Calculated properties

Q: What does rVV10 give for TiZnSnTe<sub>4</sub> (R3m, No. 160)?
A: The mean atomic volume is 30.5 Å3/atom.

Q: What does PBE give for NiPt<sub>2</sub>Co (Pmm2, No. 25)?
A: The magnetization M is 0.82 μB per atom.

Task: estimate the GFN1-xTB (tight binding) result for Ge (Im-3m, No. 229) (at 0.5 GPa).
Answer: Hill shear modulus 3.18 GPa, E<sub>VRH</sub> 9.44 GPa, elastic tensor component C<sub>11</sub> 119.0 GPa, elastic tensor component C<sub>12</sub> 102.3 GPa and elastic tensor component C<sub>44</sub> 1.45 GPa
Measurements on Ge (diamond cubic, Fd-3m) at ambient pressure find a shear modulus of 52 GPa (300 K, square root of c44(c11-c12)/2 from single-crystal constants). Measurements on Ge (diamond, Fd-3m) at ambient pressure find a Young's modulus of 137.1 GPa (single crystal, in the (111) plane).

Q: What does HSE06@PBE give for a sheet of In4Se3S (remark: doubtful)?
A: The E<sub>vac</sub> − E<sub>CBM</sub> is 4.22 eV.

Task: estimate the rVV10 result for Cu (Fm-3m, No. 225).
Answer: mean atomic volume 12.2 Å3/atom
Measurements on it find a volume of 11.60 Å³/atom (diffraction).

Q: What does PBEsol give for FeMoGe (P-62m, No. 189) (remark: not the ground state)?
A: The mean atomic volume is 13.3 Å3/atom.

Q: What does TPSS give for SnZr<sub>2</sub>Sr<sub>3</sub>O<sub>9</sub> (P4/mmm, No. 123)?
A: The effective mass of electrons is 0.42 m₀.

Task: estimate the PBE result for TaBiBa<sub>2</sub>O<sub>6</sub> (R-3, No. 148) (-3% biaxial strain in the (0001) plane).
Answer: strain perpendicular to the (0001) plane 3.643 %

Q: What does PET-OMat-S (machine-learned potential) give for NbSiC<sub>2</sub> (P3m1, No. 156)?
A: The lowest optical phonon frequency at Γ (imaginary shown as negative) is 44.18 cm-1.

Q: What does PBE+D3(BJ) give for CsBiO2 (R-3m)?
A: The effective mass of electrons is 0.32 m₀.

Task: estimate the PBE+D3 result for Al<sub>2</sub>Ga<sub>4</sub>P<sub>3</sub>Sb<sub>3</sub> (P-4m2, No. 115) (on the lattice of Ga4Al2P3As3).
Answer: theoretical direct band gap 0.411 eV

Task: estimate the rVV10 result for Ge<sub>2</sub>Sc<sub>2</sub>Te<sub>5</sub> (P-3m1, No. 164) (remark: without LO-TO splitting).
Answer: maximum zone-center phonon frequency (no LO-TO splitting) 227 cm-1